Calculated properties

DFT (PBEsol) run on zinc-blende GaAs (space group F-43m) finished: cell volume per atom = 23.2 Å³ per atom; vs lab value: volume 22.59 Å³/atom (diffraction)
DFT (PBE) run on Al finished: cell volume per atom = 16.4 Å³ per atom; vs lab value: volume 16.41 Å³/atom (diffraction)
r2SCAN meta-GGA run on Sc2 Se4 Sn1 (space group I-4m2) finished: E_f = -1.40 eV atom⁻¹
DFT (PBEsol) run on Co1 Fe1 Pd2 (space group Pmmm) finished: DOS within ~0.2 eV of E_F = 0.997 states/eV per atom, avg. Fermi velocity v_F = 2.753 10⁵ m/s, degree of spin polarisation around E_F = -71.17 %, maximum spin magnetic moment on a single atom = 2.949 μ_B, free-carrier plasma energy averaged over all directions = 5.961 eV, orientationally averaged ρλ figure of merit = 8.078 10⁻¹⁶ Ω m²
GW (G0W0@PBEsol) run on La2 O2 Te1 (space group I4/mmm) finished: calculated minimum direct energy gap = 3.587 eV
HSE06@PBE run on Ga1 In1 O3 (space group R-3), (0001)-plane biaxial strain: +0.5% finished: calculated minimum direct energy gap = 3.435 eV; vs lab value: unstrained Ga1 In1 O3 (β-Ga2O3 type, C2/m): band gap 3.3 eV (approximate)
PBE+D3(BJ) run on CdSiN2 (space group R3m) finished: cell volume per atom = 12.2 Å³ per atom
DFT (PBEsol) run on LiH (space group Fm-3m) finished: E_f = -0.46 eV atom⁻¹; vs lab value: formation enthalpy -90.5 kJ/mol, or -0.469 eV/atom (fcc)
DFT (PBE) run on orthorhombic NiGe, [100] axis strained uniaxially by -0.75% finished: maximum distance from Ge to its first-shell neighbors = 2.522 Å, avg. transverse strain ε_T = 0.268 %
MS2 run on Al1 As1 Ga2 Sb2 (space group Imm2), (001)-plane biaxial strain: -1% finished: energy relative to the unstrained structure = 1.725 meV/atom, average in-plane stress (σ_xx + σ_yy)/2 (tensile > 0) = -1.146 GPa
DFT (PBEsol) run on ordered Ga0.75Al0.25As (space group Pmm2), (100)-plane biaxial strain: -2% (remark: doubtful) finished: electron band mass = 0.14 m₀
DFT-LDA run on Al2 In1 O6 Sc1 (space group Cm) (remark: doubtful: it includes the strain energy of another functional's geometry) finished: E_f = -3.00 eV atom⁻¹
DFT-LDA run on In2AlPAs2 (space group Cm) finished: cell volume per atom = 24.8 Å³ per atom
PW91 run on C4 Ge1 Pb5 (space group R3m), at a pressure of 2 GPa finished: cell volume per atom = 21.8 Å³ per atom
DFT-LDA run on C6 Si5 Zr1 (space group P3m1) finished: directional harmonic mean hole mass ⟨1/m_h*⟩⁻¹ = 0.891 m₀
PBE+D3(BJ) run on WMoO2S2 (space group P-6m2), at 2 GPa (remark: without LO-TO splitting) finished: maximum zone-center phonon frequency (no LO-TO splitting) = 672 cm-1
PET-MAD-S 1.6 (machine-learned potential) run on BaHfSb2S2 (space group P4mm) (remark: without LO-TO splitting) finished: maximum zone-center phonon frequency (no LO-TO splitting) = 291 cm-1
DFT (PBE) run on Cd2 S3 Te3 Zn4 (space group Cm) finished: cell volume per atom = 26.5 Å³ per atom
DFT (PBE) run on tetragonal WO3 (space group P4/nmm) finished: cell volume per atom = 14.1 Å³ per atom; vs lab value: volume 13.83 Å³/atom (diffraction)
WC run on C1 Co2 Fe1 Sn1 (space group P4/mmm), (001) plane strained biaxially by +1.5%, remaining dimensions unchanged finished: magnetic moment = 0.44 Bohr magnetons per atom
r²SCAN+D3(BJ) run on Cd5 Hg1 S2 Se4 (space group P3m1) finished: directional harmonic mean hole mass ⟨1/m_h*⟩⁻¹ = 0.241 m₀
DFT (PBEsol) run on xenotime YPO4 (space group I41/amd) finished: E_f = -3.16 eV atom⁻¹
DFT (PBE) run on Ag1 Al1 Co1 (space group I4mm), ε = +1.6% along [001], all other strain components zero finished: avg. Fermi velocity v_F = 4.327 10⁵ m/s, energy relative to the unstrained structure = 1.516 meV/atom, uniaxial stress σ (positive in tension) = 2.248 GPa
GFN1-xTB (tight binding) run on wurtzite GaN (space group P63mc) (remark: without LO-TO splitting) finished: maximum zone-center phonon frequency (no LO-TO splitting) = 461 cm-1; vs lab value: highest zone-centre phonon 692 cm⁻¹ (300 K, inelastic x-ray scattering)
DFT (PBEsol) run on C3 Mo1 Nb5 P3 (space group P3m1) finished: DOS within ~0.4 eV of E_F = 0.529 states/eV per atom
BLYP run on Ti3Mo3Co7 (space group R3m) finished: DOS within ~0.4 eV of E_F = 1.165 states/eV per atom
PET-OMAD-S+D3(BJ) (machine-learned potential) run on ordered In0.5Ga0.5Se (space group P-6m2) (remark: without LO-TO splitting) finished: maximum zone-center phonon frequency (no LO-TO splitting) = 293 cm-1
DFT (PBE) run on Co1 Cr1 Si1 (space group Pnma) finished: cell volume per atom = 11.9 Å³ per atom
DFT-LDA run on Sb2 Sr1 Zn2 (space group P-3m1) finished: DOS within ~0.2 eV of E_F = 0.045 states/eV per atom
DFT (PBE) run on SnSi3 (space group P-4m2), +0.75% uniaxial strain along [110] finished: avg. transverse strain ε_T = -0.210 %
PBE+D3(BJ) run on Br2 Cr1 (space group P-1) finished: directional harmonic mean hole mass ⟨1/m_h*⟩⁻¹ = 2.218 m₀, maximum spin magnetic moment on a single atom = 3.384 μ_B
SevenNet-0 (machine-learned potential) run on ordered K0.5Na0.5PO3 (space group R3) finished: elastic constant C44 = 35.15 GPa, Poisson's ratio (Hill) = 0.039, longitudinal wave speed c_L in a polycrystal = 5.782 km s⁻¹, v_t (polycrystal) = 4.005 km s⁻¹, Debye temperature Θ_D from the average sound velocity = 592.4 K